Simulation summary

Ca$_3$Sc$_2$Ti$_3$O$_{12}$ in R3
functional: r2SCAN
volume: 11.9 Å³ per atom

antimony(III) oxyfluoride in P2$_1$
functional: r2SCAN+rVV10
volume: 16.3 Å³ per atom
expt.: SbOF (Pnma): volume = 16.62 Å³/atom (diffraction)

1T-TaS2 in P-3m1
functional: r2SCAN+rVV10
volume: 19.4 Å³ per atom
expt.: TaS2 (Fmm2): volume = 35.06 Å³/atom (diffraction)

Na$_2$AuBi in Cmcm
functional: r2SCAN
volume: 26.7 Å³ per atom

MoTcRh$_2$ in I$\bar{4}$m2
functional: PBEsol
volume: 14.0 Å³ per atom

Rb$_3$Co$_2$H$_9$ in P$\bar{3}$m1
functional: r2SCAN
volume: 13.2 Å³ per atom

CaZn in Cmcm
functional: r2SCAN
volume: 26.1 Å³ per atom

Ta$_5$Mo$_2$Re in P4mm
functional: r2SCAN
volume: 16.8 Å³ per atom

Cs$_2$Nb$_3$ReO$_{12}$ in R3m, no spin
functional: r2SCAN
volume: 16.0 Å³ per atom

Ca$_2$BrF$_2$ in P4/nmm
functional: optB86b-vdW
volume: 20.4 Å³ per atom

magnesium scandium sulfide thiospinel
functional: r2SCAN
volume: 21.6 Å³ per atom
expt.: volume = 21.43 Å³/atom (diffraction)

In$_3$Nb$_2$MoS$_6$ in P$\bar{6}$2m
functional: rev-vdW-DF2
volume: 20.7 Å³ per atom

FrAl$_3$O$_5$ in C2/c
functional: r2SCAN
volume: 17.1 Å³ per atom

Zr$_3$CTe in Cmcm
functional: r2SCAN
volume: 18.9 Å³ per atom

Th$_2$NiC$_2$ in I4/mmm
functional: r2SCAN
volume: 17.5 Å³ per atom

Ag3In in P63/mmc
functional: r2SCAN
volume: 18.3 Å³ per atom
expt.: Ag3In (Pm-3m): volume = 17.79 Å³/atom (diffraction)